Simulation summary

formula  space group  system  observed  theory  result
ordered Ta0.5Nb0.5P  Imm2, No. 44  -  -  GGA-PBEsol  cell length a 3.307 Å; unit-cell edge length b 3.320 Å; c lattice constant 11.30 Å; density 8.991 g cm⁻³; mean nearest-neighbour (NN) spacing 2.514 Å; minimum nearest-neighbour distance 2.513 Å
Sc3Ga2N5  I4/mmm  -  -  GGA-PBEsol  cell length a 3.107 Å; c lattice constant 21.90 Å; density 5.410 g cm⁻³; mean nearest-neighbour (NN) spacing 2.162 Å; minimum nearest-neighbour distance 2.153 Å
ordered Sn0.125Si0.875  P-4m2, No. 115  Al substituting for Si (site 3 of 4), on 1 of 28 sublattice sites  -  GGA-PBE  cell length a 3.963 Å; c lattice constant 11.35 Å; ⟨d_NN⟩ (dopant site, 4-fold coordination) 2.450 Å; change in average atomic volume 0.801 %
TiZr2N3  P-3m1, No. 164  Hf substituting for Zr, doped with 12.5% hafnium  -  GGA-PBEsol  cell length a 3.148 Å; c lattice constant 7.660 Å; ⟨d_NN⟩ (dopant site, 6-fold coordination) 2.222 Å; change in average atomic volume -0.319 %
NbTiB2  Amm2, No. 38  -  -  r²SCAN  cell length a 3.096 Å; unit-cell edge length b 3.286 Å; c lattice constant 8.647 Å; density 6.132 g cm⁻³; mean nearest-neighbour (NN) spacing 2.111 Å; minimum nearest-neighbour distance 1.840 Å
PdFeSi4  R-3m, No. 166  -  -  r²SCAN  cell length a 3.750 Å; c lattice constant 20.94 Å
ordered Sb2Se1.5Te1.5  P-1, No. 2  Sn substituting for Sb (next to 2 Se and 4 Te), on 1 of 12 sublattice sites  -  PBE+D3(BJ)  cell length a 4.153 Å; unit-cell edge length b 7.111 Å; c lattice constant 10.14 Å; ⟨d_NN⟩ (dopant site, 6-fold coordination) 3.011 Å; change in average atomic volume -0.712 %
Ga6P5As  P3m1  -  -  GGA-PBE  cell length a 3.907 Å; c lattice constant 19.33 Å
SnGeSb2Se2Te3  Cm, No. 8  -  -  GGA-PBEsol  cell length a 13.34 Å; unit-cell edge length b 5.909 Å; c lattice constant 9.265 Å; density 6.139 g cm⁻³; mean nearest-neighbour (NN) spacing 2.811 Å; angle β between the conventional lattice vectors a and c 133.7 degrees
NiCoHfSi2  I-4m2, No. 119  -  -  r²SCAN  cell length a 3.688 Å; c lattice constant 9.674 Å; density 8.892 g cm⁻³; mean nearest-neighbour (NN) spacing 2.361 Å; minimum nearest-neighbour distance 2.239 Å
ordered Zr0.2Ti0.8N  I4/m, No. 87  Mo substituting for Ti, on 1 of 16 sublattice sites  -  GGA-PBEsol  cell length a 6.783 Å; c lattice constant 4.293 Å; ⟨d_NN⟩ (dopant site, 6-fold coordination) 2.185 Å; change in average atomic volume 0.242 %
Cu  -  -  a = 3.62 Å (fcc)  GGA-PBE  cell length a 3.636 Å
Zr2TiPtSi4  Pm  Nb substituting for Zr (15-fold site), 12.5% Nb  -  GGA-PBE  cell length a 5.264 Å; unit-cell edge length b 3.828 Å; c lattice constant 6.490 Å; ⟨d_NN⟩ (dopant site, 15-fold coordination) 3.028 Å; change in average atomic volume -0.681 %
ordered In0.5Ga0.5P  P3m1, No. 156  Cd substituting for Ga (site 3 of 3), doped with 16.7% cadmium  -  GGA-PBE  cell length a 4.058 Å; c lattice constant 20.21 Å; ⟨d_NN⟩ (dopant site, 4-fold coordination) 2.579 Å; change in average atomic volume 1.668 %
Td-WSe2  Pmn21, No. 31  Sb substituting for Se (site 4 of 4), doped with 6.25% antimony  -  PBE+D3(BJ)  cell length a 3.292 Å; unit-cell edge length b 5.991 Å; c lattice constant 12.47 Å; ⟨d_NN⟩ (dopant site, 3-fold coordination) 2.796 Å; change in average atomic volume -0.185 %
CrB-type CaSi  Cmcm  -  a = 4.59, b = 10.795, c = 3.91 Å (diffraction, on the paper's own axes)  GGA-PBEsol  cell length a 4.479 Å; unit-cell edge length b 10.66 Å; c lattice constant 3.865 Å
HgCd3S3Se  P3m1, No. 156  -  -  GGA-PBE  cell length a 4.257 Å; c lattice constant 13.88 Å
NiCoFe2B2  Fmm2, No. 42  -  -  GGA-PBE  cell length a 4.201 Å; unit-cell edge length b 7.021 Å; c lattice constant 7.227 Å; density 7.819 g cm⁻³; mean nearest-neighbour (NN) spacing 2.134 Å; minimum nearest-neighbour distance 2.100 Å
AlIn4P3As2  R3m, No. 160  -  -  GGA-PBE  cell length a 4.211 Å; c lattice constant 51.57 Å; density 4.585 g cm⁻³; mean nearest-neighbour (NN) spacing 2.538 Å; minimum nearest-neighbour distance 2.375 Å
ordered SrSe0.5S0.5  P4/mmm, No. 123  P substituting for Se, on 1 of 8 sublattice sites  -  GGA-PBE  cell length a 4.372 Å; c lattice constant 6.185 Å; ⟨d_NN⟩ (dopant site, 6-fold coordination) 3.073 Å; change in average atomic volume -0.202 %
Cr3Si-type AlNb3  -  -  a = 5.197 Å  r²SCAN  cell length a 5.179 Å
Ga3Al2Sb5  Cm  Hg substituting for Ga (site 2 of 3), 1 in 9  -  GGA-PBEsol  cell length a 7.540 Å; unit-cell edge length b 4.356 Å; c lattice constant 17.91 Å; ⟨d_NN⟩ (dopant site, 4-fold coordination) 2.747 Å; change in average atomic volume 0.792 %
ordered Hf0.5Zr0.5C  P4/mmm, No. 123  B substituting for C (next to 2 Hf and 4 Zr), on 1 of 16 sublattice sites  -  r²SCAN  cell length a 3.311 Å; c lattice constant 4.685 Å; ⟨d_NN⟩ (dopant site, 6-fold coordination) 2.376 Å; change in average atomic volume 0.639 %
Pt2SnSe6  P-3m1, No. 164  -  -  r2SCAN+D3(BJ)  cell length a 3.758 Å; c lattice constant 16.75 Å
Sc2SeTe2  R-3m, No. 166  -  -  rev-vdW-DF2  cell length a 3.975 Å; c lattice constant 29.55 Å; density 5.224 g cm⁻³; mean nearest-neighbour (NN) spacing 2.828 Å; average layer spacing d_avg 9.850 Å
TaTiC2  R-3m, No. 166  Zr substituting for Ti, on 1 of 7 sublattice sites  -  GGA-PBEsol  cell length a 3.115 Å; c lattice constant 15.24 Å; ⟨d_NN⟩ (dopant site, 6-fold coordination) 2.247 Å; change in average atomic volume 1.958 %
In4GaAl2P7  R3m  -  -  GGA-PBEsol  cell length a 4.028 Å; c lattice constant 69.19 Å
In2GaAsSb2  Pmn21  Sn substituting for As, 1 in 4  -  GGA-PBEsol  cell length a 4.422 Å; unit-cell edge length b 13.25 Å; c lattice constant 6.327 Å; ⟨d_NN⟩ (dopant site, 4-fold coordination) 2.727 Å; change in average atomic volume 1.820 %
chalcopyrite GaAgSe2  -  -  a = 5.985, c = 10.9 Å (chalcopyrite, 298 K)  GGA-PBE  cell length a 6.052 Å; c lattice constant 11.28 Å
ZrBaO3  I4/mcm, No. 140  -  -  r²SCAN  cell length a 5.946 Å; c lattice constant 8.417 Å
CrMoC2  P-3m1, No. 164  -  -  GGA-PBEsol  cell length a 2.805 Å; c lattice constant 5.431 Å; density 7.719 g cm⁻³; mean nearest-neighbour (NN) spacing 2.083 Å; minimum nearest-neighbour distance 2.052 Å
Ga3PAsSb  P3m1, No. 156  Te substituting for Sb, doped with 25% tellurium  -  GGA-PBEsol  cell length a 4.079 Å; c lattice constant 9.977 Å; ⟨d_NN⟩ (dopant site, 4-fold coordination) 2.689 Å; change in average atomic volume 1.232 %